{"formula": "rhombohedral lead hafnium titanium oxide Pb₂HfTiO₆", "sg": "R3, #146", "xc": "MACE-MPA-0 (machine-learned potential)", "remark": "doubtful: it relaxed to a cell whose proportions differ from the given one's by over 8%", "K_0 [GPa]": 25}
{"formula": "monoclinic V-In compound V₂In₃", "sg": "C2/m, #12", "xc": "r2SCAN", "density [g/cc]": 7.763, "average distance from each atom to its closest neighbor [Å]": 2.685, "length of lattice vector a [Å]": 10.50, "b-axis length [Å]": 3.035, "c [Å]": 7.388, "β (conventional cell) [deg]": 125.8}
{"formula": "cubic Cr-Mo-Fe compound Cr₂MoFe", "sg": "Fm3̄m, #225", "xc": "LDA", "remark": "not the ground state", "mean density of states in a window of roughly ±0.2 eV centred on E_F [states/eV per atom]": 1.438, "spin polarization around the Fermi energy [%]": 53.38, "largest single-site spin moment (m_max) [Bohr magnetons]": 1.707}
{"formula": "Ta2MoN3", "sg": "R32", "case": "+2% uniaxial strain along [0001]", "xc": "r2SCAN", "mean density of states in a window of roughly ±0.2 eV centred on E_F [states/eV per atom]": 0.393, "E(ε) − E(0) [meV/atom]": 8.775, "uniaxial tensile stress (negative in compression) [GPa]": 13.43}
{"formula": "Cd3ZnTe4", "sg": "I-42m", "xc": "r2SCAN", "V/N [Å³ per atom]": 33.4}
{"formula": "ZnSbP", "sg": "I212121", "xc": "AM05", "V/N [Å³ per atom]": 21.8}
{"formula": "orthorhombic zinc germanate", "sg": "Imma, #74", "case": "using the Zn₂ZrO₄ cell parameters", "xc": "HSE06", "remark": "without LO-TO splitting", "highest optical phonon frequency at Γ [1/cm]": 613, "experiment": "unstrained Zn2GeO4 (R-3): highest zone-centre phonon 802 cm⁻¹ (micro-Raman)"}
{"formula": "monoclinic Ga₂Ge₃InLa₃Y₃", "sg": "C2, #5", "case": "(001) in-plane biaxial strain of +3%", "xc": "PBEsol", "V/N [Å³ per atom]": 26.4}
{"formula": "tetragonal AsBaGeRh₂", "sg": "I4mm, #107", "case": "(001) in-plane biaxial strain of +3%", "xc": "HISS+SOC", "theoretical E_g [eV]": 0.00}
{"formula": "orthorhombic Ag₂PSbSr₂", "sg": "Amm2, #38", "xc": "HSE12s", "V/N [Å³ per atom]": 26.2}
{"formula": "MoRu2", "sg": "P-6m2", "xc": "vdW-DF3-opt2", "V/N [Å³ per atom]": 14.2}
{"formula": "hexagonal zinc molybdenum nitride ZnMoN₂", "sg": "P6₃/mmc, #194", "xc": "PBEsol+U", "remark": "without LO-TO splitting", "highest optical phonon frequency at Γ [1/cm]": 753}
{"formula": "orthorhombic barium orthogermanate", "sg": "Ama2, #40", "xc": "r2SCAN", "remark": "doubtful: the result may have an error that comes from the set-up or the analysis", "d_avg (Ba site to first-shell neighbours) [Å]": 2.661}
{"formula": "orthorhombic calcium magnesium cadmium oxide CaMgCd₂O₄", "sg": "Cmmm, #65", "xc": "HSE06", "density [g/cc]": 5.954, "average distance from each atom to its closest neighbor [Å]": 2.253, "length of lattice vector a [Å]": 6.545, "b-axis length [Å]": 9.194, "c [Å]": 3.274, "average distance between Mg and its 6 nearest neighbours [Å]": 2.224}
{"formula": "trigonal Mg-Ti-Cu-Ga compound MgTiCu₂Ga₂", "sg": "P3̄m1, #164", "case": "using the MgScCu₂Ga₂ cell parameters", "xc": "LDA+SOC", "theoretical E_g [eV]": 0.00}
{"formula": "Sc2BaSnO6", "sg": "R3", "xc": "r2SCAN", "density [g/cc]": 5.479, "average distance from each atom to its closest neighbor [Å]": 2.113, "length of lattice vector a [Å]": 5.587, "c [Å]": 14.87, "avg. NN distance at the Ba site (6 neighbors) [Å]": 2.742}